Within HSE12s, tetragonal TaNbSn (space group I4mm, no. 107) is found to have a D(E) averaged from about 0.2 eV below to about 0.2 eV above EF of 0.344 states/eV per atom and a Fermi velocity averaged over the Fermi surface of 5.682 10⁵ m/s.
Within r2SCAN meta-GGA, orthorhombic La2Ni2Ga (space group Immm, no. 71) is found to have a D(E) averaged from about 0.2 eV below to about 0.2 eV above EF of 0.698 states/eV per atom, a shear modulus (VRH average) of 24.74 GPa, a VRH-averaged elastic modulus E of 67.22 GPa, a polycrystalline Poisson's ratio ν (Hill average) of 0.359, a polycrystalline longitudinal sound velocity of 3.857 km s⁻¹ and a transverse sound velocity vt of the polycrystalline aggregate of 1.810 km s⁻¹.
rhombohedral ordered AlTe0.5S0.5 (space group R3m, no. 160) (lattice parameters set to Ga2TeS values) was studied in GGA-PBEsol, where its D(E) averaged from about 0.2 eV below to about 0.2 eV above EF equals 0.272 states/eV per atom and its Fermi velocity averaged over the Fermi surface equals 6.551 10⁵ m/s.
Within HSE06 hybrid DFT, tetragonal Al4AsSe3 (space group I4/mmm, no. 139) is found to have a D(E) averaged from about 0.2 eV below to about 0.2 eV above EF of 0.289 states/eV per atom.
tetragonal ZrTi2NbN4 (space group P4/mmm, no. 123) was studied in LDA (VWN), where its D(E) averaged from about 0.2 eV below to about 0.2 eV above EF equals 0.416 states/eV per atom.
Within HSE06 hybrid DFT, tetragonal MgSi4 (space group I4/m, no. 87) is found to have a D(E) averaged from about 0.2 eV below to about 0.2 eV above EF of 0.288 states/eV per atom.
cubic TaV4W (space group F-43m, no. 216) was studied in optB88-vdW, where its D(E) averaged from about 0.2 eV below to about 0.2 eV above EF equals 0.413 states/eV per atom.
CaScZn4 (space group Pmmm) (+2% biaxial strain in the (001) plane, other dimensions held) was studied in GGA-PBEsol, where its D(E) averaged from about 0.2 eV below to about 0.2 eV above EF equals 0.603 states/eV per atom, its strain energy per atom equals 6.639 meV atom⁻¹ and its ⟨σ∥⟩ (tension positive) equals 2.792 GPa.
tetragonal MgYLa2O (space group P4/mmm, no. 123) was studied in r2SCAN meta-GGA, where its D(E) averaged from about 0.2 eV below to about 0.2 eV above EF equals 0.837 states/eV per atom, its intraband plasma frequency ωp (isotropic average) equals 3.873 eV, its in-plane Drude plasma frequency equals 3.866 eV, its c-axis unscreened plasma energy equals 3.888 eV, its orientationally averaged ρλ figure of merit equals 14.07 10⁻¹⁶ Ω m² and its basal-plane ρλ equals 13.78 10⁻¹⁶ Ω m².
hexagonal Ni2GaSb (space group P-6m2, no. 187) was studied in r²SCAN+rVV10, where its D(E) averaged from about 0.2 eV below to about 0.2 eV above EF equals 0.493 states/eV per atom and its Fermi velocity averaged over the Fermi surface equals 6.783 10⁵ m/s.
Within GGA-PBEsol, YCuInAl4 (space group P4/mmm) is found to have a D(E) averaged from about 0.2 eV below to about 0.2 eV above EF of 0.382 states/eV per atom, a shear modulus (VRH average) of 30.41 GPa, a VRH-averaged elastic modulus E of 81.05 GPa, an elastic constant C11 of 140.1 GPa, an elastic constant C12 of 46.60 GPa and an elastic constant C13 of 55.22 GPa.
HfPdNiCu (space group Pmmm) was studied in r²SCAN+rVV10, where its D(E) averaged from about 0.2 eV below to about 0.2 eV above EF equals 0.710 states/eV per atom and its Fermi velocity averaged over the Fermi surface equals 3.070 10⁵ m/s.
Within r2SCAN meta-GGA, orthorhombic ZrCoZn (space group Cmcm, no. 63) (+1.6% strain applied along the [001] axis) is found to have a D(E) averaged from about 0.2 eV below to about 0.2 eV above EF of 0.548 states/eV per atom, a strain energy per atom of 1.945 meV atom⁻¹ and a tension-positive uniaxial stress of 2.508 GPa.
Within r2SCAN meta-GGA, AuSb (space group I4/mmm) is found to have a D(E) averaged from about 0.2 eV below to about 0.2 eV above EF of 0.448 states/eV per atom, a Fermi velocity averaged over the Fermi surface of 10.32 10⁵ m/s, an intraband plasma frequency ωp (isotropic average) of 7.981 eV, an in-plane Drude plasma frequency of 9.038 eV, a c-axis unscreened plasma energy of 5.267 eV and an orientationally averaged ρλ figure of merit of 10.06 10⁻¹⁶ Ω m².
tetragonal Hf2ZrAg (space group P4/mmm, no. 123) (lattice parameters set to Hf2NbAg values) was studied in WC, where its D(E) averaged from about 0.2 eV below to about 0.2 eV above EF equals 1.159 states/eV per atom and its Fermi velocity averaged over the Fermi surface equals 3.506 10⁵ m/s.
Within GGA-PBEsol, rhombohedral La3C (space group R-3m, no. 166) is found to have a D(E) averaged from about 0.2 eV below to about 0.2 eV above EF of 1.266 states/eV per atom, a Fermi velocity averaged over the Fermi surface of 2.624 10⁵ m/s, a shear modulus (VRH average) of 11.96 GPa, a VRH-averaged elastic modulus E of 31.50 GPa, an elastic constant C11 of 75.65 GPa and an elastic constant C12 of 30.21 GPa.
Within vdW-DF-cx, orthorhombic RuRhPtAl3 (space group Amm2, no. 38) (+1.5% (001) biaxial strain) is found to have a D(E) averaged from about 0.2 eV below to about 0.2 eV above EF of 0.232 states/eV per atom.
Within HSE06 hybrid DFT, hexagonal LaIrZn (space group P-6m2, no. 187) (+2.4% strain applied along the [1-100] axis) is found to have a D(E) averaged from about 0.2 eV below to about 0.2 eV above EF of 0.414 states/eV per atom, a Fermi velocity averaged over the Fermi surface of 4.903 10⁵ m/s, a strain energy per atom of -1.760 meV atom⁻¹ and a tension-positive uniaxial stress of -1.249 GPa.
Within HISS, tetragonal TaTiSi2As2 (space group P4mm, no. 99) is found to have a D(E) averaged from about 0.2 eV below to about 0.2 eV above EF of 0.221 states/eV per atom.
tetragonal AuCoP (space group P4/nmm, no. 129) was studied in DFT-LDA, where its D(E) averaged from about 0.2 eV below to about 0.2 eV above EF equals 0.967 states/eV per atom.
Within HSE06 hybrid DFT, tetragonal CoCuSn4 (space group P4/mmm, no. 123) is found to have a D(E) averaged from about 0.2 eV below to about 0.2 eV above EF of 0.325 states/eV per atom.
Experiment gives CaFeO3 (Pnma) an ordered moment of 3.5 μB (for Fe, the larger of two Fe moments, in a spiral model, at 15 K, by neutron diffraction, on a powder). cubic perovskite CaFeO3 (space group Pm-3m) was studied in v2-sregTM, where its D(E) averaged from about 0.2 eV below to about 0.2 eV above EF equals 0.215 states/eV per atom, its spin polarization near the Fermi level equals -32.73 % and its largest atomic spin magnetic moment equals 2.871 Bohr magnetons.
hexagonal Be (space group P6_3/mmc, no. 194) (applied [0001]–[11-20] shear of +5.4%) was studied in r2SCAN meta-GGA, where its D(E) averaged from about 0.2 eV below to about 0.2 eV above EF equals 0.067 states/eV per atom, its intraband plasma frequency ωp (isotropic average) equals 6.005 eV, its orientationally averaged ρλ figure of merit equals 18.39 10⁻¹⁶ Ω m², its strain energy per atom equals 12.98 meV atom⁻¹ and its shear component of the stress tensor equals 9.606 GPa.
Within DFT-LDA, monoclinic ordered Cd0.5Zn0.5SnTe2 (space group C2/m, no. 12) is found to have a D(E) averaged from about 0.2 eV below to about 0.2 eV above EF of 0.285 states/eV per atom.
Within GGA-PBEsol, tetragonal Ta2W3IrAl2 (space group P4mm, no. 99) is found to have a D(E) averaged from about 0.2 eV below to about 0.2 eV above EF of 0.653 states/eV per atom, a shear modulus (VRH average) of 71.43 GPa, a VRH-averaged elastic modulus E of 194.8 GPa, an elastic constant C11 of 278.9 GPa, an elastic constant C12 of 231.0 GPa and an elastic constant C13 of 187.3 GPa.
1T-SiTe2 (space group P-3m1) (-2% uniaxial strain along [11-20]) was studied in HSE06+D3(BJ), where its D(E) averaged from about 0.2 eV below to about 0.2 eV above EF equals 0.301 states/eV per atom, its Fermi velocity averaged over the Fermi surface equals 5.986 10⁵ m/s, its strain energy per atom equals 1.404 meV atom⁻¹ and its tension-positive uniaxial stress equals -1.186 GPa.
Within MS-PBEl, trigonal VTi2SiC4 (space group P3m1, no. 156) (-1.5% [11-20] uniaxial strain, lateral dimensions fixed) is found to have a D(E) averaged from about 0.2 eV below to about 0.2 eV above EF of 0.285 states/eV per atom.
Within HSE06 hybrid DFT, hexagonal Hf4AsC2S (space group P-6m2, no. 187) (lattice parameters set to Hf4AuC2S values) is found to have a D(E) averaged from about 0.2 eV below to about 0.2 eV above EF of 0.222 states/eV per atom.
trigonal W2Si (space group P-3m1, no. 164) (lattice parameters set to W2Al values) was studied in GGA-PBEsol, where its D(E) averaged from about 0.2 eV below to about 0.2 eV above EF equals 0.680 states/eV per atom, its Fermi velocity averaged over the Fermi surface equals 6.193 10⁵ m/s, its intraband plasma frequency ωp (isotropic average) equals 7.365 eV, its in-plane Drude plasma frequency equals 6.908 eV, its c-axis unscreened plasma energy equals 8.204 eV and its orientationally averaged ρλ figure of merit equals 6.454 10⁻¹⁶ Ω m².
Within GGA-PBEsol, tetragonal Mg2AgAu4 (space group I4/mmm, no. 139) is found to have a D(E) averaged from about 0.2 eV below to about 0.2 eV above EF of 0.317 states/eV per atom, a shear modulus (VRH average) of 33.93 GPa, a VRH-averaged elastic modulus E of 92.24 GPa, an elastic constant C11 of 164.6 GPa, an elastic constant C12 of 87.63 GPa and an elastic constant C13 of 88.35 GPa.
tetragonal TlGaS2 (space group I4/mcm, no. 140) was studied in sX-LDA, where its D(E) averaged from about 0.2 eV below to about 0.2 eV above EF equals 0.080 states/eV per atom.
rhombohedral Ta2CoIr3 (space group R-3m, no. 166) was studied in GGA-PBEsol, where its D(E) averaged from about 0.2 eV below to about 0.2 eV above EF equals 1.285 states/eV per atom, its shear modulus (VRH average) equals 138.1 GPa, its VRH-averaged elastic modulus E equals 361.1 GPa, its elastic constant C11 equals 527.3 GPa, its elastic constant C12 equals 240.3 GPa and its elastic constant C13 equals 184.3 GPa.